Calculated properties

When a scandium substitutional on chromium in MgCrO3 in R-3 (on 1 of 8 sublattice sites) is calculated with r²SCAN, the DOS within ~0.4 eV of EF is 0.338 states/eV per atom, the electron spin polarization in an energy window around EF is 100 %, the total magnetic moment per cell is 13 μB and the largest single-site spin moment (m_max) is 1.872 μB.

We ran HSE on Cs2InBr5 in P4/mmm and found that its C44 is 2.63 GPa, its νH is 0.298, its longitudinal sound speed in the polycrystalline material is 1.970 km/s, its vt (polycrystal) is 1.056 km/s and its θD^el is 100.4 K.

We ran r²SCAN on the (110) surface of TiTe4 in P4/mcc (18.2 Å thin film) and found that its mean nearest-neighbour (NN) spacing is 2.840 Å, its slab thickness d between the centres of the outermost atoms is 17.87 Å and its smallest interatomic separation is 2.690 Å.

In the lab, ZnSiP2 (I-42d) shows an electron mass of 0.4 m_e (single crystal). When zinc silicon phosphide in C2 is calculated with GLLB-SC, the me* is 0.39 m0.

When the (311) surface of c-silicon (d_slab = 6.6 Å, hydrogen termination) is calculated with GGA-PBEsol, the E_vac − E_VBM is 5.15 eV.

When ScPt6Zn in P4/mmm is calculated with LDA, the DOS within ~0.4 eV of EF is 0.689 states/eV per atom.

We ran r2SCAN+rVV10 on a neutral native cadmium interstitial in Pb2CdSSe2 in Imm2 (pure-element reservoirs, 30-atom supercell) and found that its ΔEf is 2.13 eV.

When a neutral La-on-Cu antisite (6-fold site) in LaCu7O12 in Im-3 (40-atom cell) is calculated with r²SCAN, the DOS within ~0.4 eV of EF is 0.294 states/eV per atom.

We ran HSE on Ga2PSb in Pmc2_1 and found that its lattice parameter along the a axis is 4.079 Å, its b lattice parameter is 7.076 Å, its lattice constant c is 6.725 Å, its crystallographic density Dx is 4.998 g/cm3, its mean nearest-neighbour (NN) spacing is 2.441 Å and its mean separation ⟨d⟩ between antimony and its 4 closest neighbors is 2.624 Å.

When a neutral Sr vacancy in SrBi2ZrO6 in R3 (40-atom cell) is calculated with r2SCAN+D3(BJ), the calculated widest band gap in the vicinity of the Fermi level is 2.139 eV and the calculated occupied-unoccupied gap is 2.139 eV.

We ran GGA-PBEsol on Mn2Cr6Co in Immm and found that its cell volume per atom is 10.9 A^3/atom.

We ran PBEsol+DMFT on a neutral tungsten-on-chromium antisite in W5CrN6 in P3m1 (48-atom supercell) and found that its largest local d moment surviving at long times in the paramagnet is 1.771 μB and its max. d-shell μ_inst is 2.434 μB.

We ran GGA-PBEsol on Ca6Pt5Ag in Cmmm and found that its θD^el is 232.7 K.

We ran HSE on V3Ru2 in P4/mmm and found that its calculated bandgap is 0.00 eV.

We ran r²SCAN on B4NP2As in Cm and found that its smallest interatomic separation is 1.561 Å.

We ran HISS+SOC on the (010) surface of BaAuSbSe3 in P2_1/m (8.1 Å thin film) and found that its calculated bandgap is 1.88 eV.

When ZnSiAs2 (I-42d) is measured, the band gap is 1.74 eV. When chalcopyrite zinc silicon arsenide in I-42d is calculated with HSE, the calculated widest band gap in the vicinity of the Fermi level is 1.828 eV and the calculated occupied-unoccupied gap is 1.828 eV.

We ran GGA-PBEsol on RhAl6Ge2 in P31m and found that its DOS within ~0.4 eV of EF is 0.241 states/eV per atom.

When the (001) surface of orthorhombic perovskite lanthanum yttrium oxide (8.8 Å thin film) is calculated with r²SCAN, the E_vac − E_VBM is 5.31 eV.

When a sulfur substitutional on phosphorus in SrRhPF in P4/nmm (on 1 of 8 sublattice sites) is calculated with MACE-MPA-0 (machine-learned potential), the substitutional energy is -0.17 eV.

In experiments on bulk Li2O (Fm-3m), the band gap is 8.0 eV. When the (110) surface of Li2O in Fm-3m (14.6 Å film) is calculated with r²SCAN, the calculated bandgap is 3.99 eV.

When the (100) surface of LaRuFeP2 in I-4m2 (5.9 Å thin film) is calculated with GGA-PBEsol, the workfunction is 4.12 eV.

We ran SCAN+rVV10 on the (10-10) surface of Hf6PtSe2 in P-62m (6.4 Å thin film) (remark: doubtful: it includes the strain energy of another functional's geometry) and found that its surface energy γ is 1.52 J/m^2.

When a neutral selenium vacancy defect (site 5 of 8) in WMo2VSe8 in P3m1 (pure-element reservoirs, 36-atom supercell) is calculated with rVV10, the ΔEf is 2.79 eV.

We ran r2SCAN+D3(BJ) on a cesium substitutional on barium in Ba2Se3 in Cmc2_1 (on 1 of 12 sublattice sites) and found that its calculated widest band gap in the vicinity of the Fermi level is 1.031 eV and its calculated occupied-unoccupied gap is 0.106 eV.

We ran GGA-PBEsol on Lu4AlGa3C4 in Cm and found that its bulk elastic modulus is 116 GPa.

When Rh3Si in I4/mcm is calculated with MS1, the calculated bandgap is 0.00 eV.

We ran TM on the (001) surface of RbInPo in Cmcm (11.0 Å thin film) (remark: doubtful: it includes the strain energy of another functional's geometry) and found that its surface energy γ is 0.34 J/m^2.

We ran r²SCAN on RbCdInBr6 in P312 and found that its lattice parameter along the a axis is 7.077 Å, its lattice constant c is 7.653 Å, its crystallographic density Dx is 3.963 g/cm3, its mean nearest-neighbour (NN) spacing is 2.792 Å and its mean separation ⟨d⟩ between bromine and its 2 closest neighbors is 2.744 Å.

We ran MS0 on the (101) surface of WNi3Zn2 in P4/mmm (7.7 Å film) and found that its DOS within ~0.2 eV of EF is 0.606 states/eV per atom.

When a lead substitutional on copper in Ba2AuCuAs2 in P-6m2 (on 1 of 4 sublattice sites) is calculated with TM, the DOS within ~0.4 eV of EF is 0.279 states/eV per atom.

We ran r2SCAN+D3(BJ)-ATM on a neutral sodium vacancy defect in RbNaMg2Bi2 in P4mm (24-atom supercell) (remark: doubtful) and found that its total magnetic moment per cell is 0.001 μB and its largest single-site spin moment (m_max) is 0.000 μB.